Computed values

| compound | space group | case | theory | remark | result | experimental value |
|---|---|---|---|---|---|---|
| 4H-SiC | P63mc | started as P63mc | LAK | - | calculated band-gap energy 3.05 eV | band gap = 3.2 eV (4H, scanning tunnelling spectroscopy) |
| monoclinic ZrTi7N8 | C2/m, No. 12 | -1% biaxial strain in the (001) plane | vdW-DF-C09 | - | DOS within ~0.4 eV of E_F 0.390 states/eV per atom | - |
| monoclinic HfSnS2Se2 | P2/m, No. 10 | - | hybrid DFT (HSE06) | - | calculated band-gap energy 0.00 eV | - |
| orthorhombic nickel germanide | - | - | DFT (LDA) | - | formation energy -0.40 eV atom⁻¹ | - |
| monoclinic PbSi5N8 | Pm, No. 6 | - | GFN1-xTB (tight binding) | - | calculated band-gap energy 2.09 eV | - |
| NbW2Mo | P2/m | - | SevenNet-0 (machine-learned potential) | - | atomic volume 16.6 Å³/atom | - |
| rutile tin dioxide | P42/mnm, No. 136 | at 4 GPa | PET-OMAD-S (machine-learned potential) | - | atomic volume 11.9 Å³/atom | SnO2 (P42/mnm) at ambient pressure: volume = 11.92 Å³/atom (diffraction) |
| TiTaC2 | R-3m | - | SevenNet-0 (machine-learned potential) | - | atomic volume 10.7 Å³/atom | - |
| L12 AuPd3 | Pm-3m | - | MACE-MPA-0 (machine-learned potential) | - | formation energy -0.05 eV atom⁻¹ | - |
| monoclinic CrZrCN | Cm, No. 8 | - | DFT (PBE) | - | atomic volume 10.8 Å³/atom | - |
| tetragonal IrCo2NiGe2 | P-4m2, No. 115 | on the lattice of IrPd2NiGe2 | DFT (PBE) | - | calculated band-gap energy 0.00 eV | - |
| monoclinic hafnium oxide | P21/c, No. 14 | +1.5% biaxial strain in the (001) plane | PET-MAD-S 1.6+D3(BJ) (machine-learned potential) | - | atomic volume 11.7 Å³/atom | unstrained HfO2 (P21/c): volume = 11.53 Å³/atom (diffraction) |
| rhombohedral Ru2Cu3 | R-3m, No. 166 | - | DFT (PBEsol) | - | atomic volume 12.5 Å³/atom | - |
| monoclinic Cd3HgSTe3 | Pm, No. 6 | +1% biaxial strain in the (100) plane | PET-OMAD-S (machine-learned potential) | - | atomic volume 32.2 Å³/atom | - |
| orthorhombic La2BiAl3O9 | Cmmm, No. 65 | - | DFT (PBEsol) | doubtful | m_h* (harmonic average over directions) 1.302 m_0 | - |
| rhombohedral Sc4IrCuAl2 | R-3m, No. 166 | +0.5% biaxial strain in the (0001) plane | SevenNet-0 (machine-learned potential) | - | atomic volume 18.5 Å³/atom | - |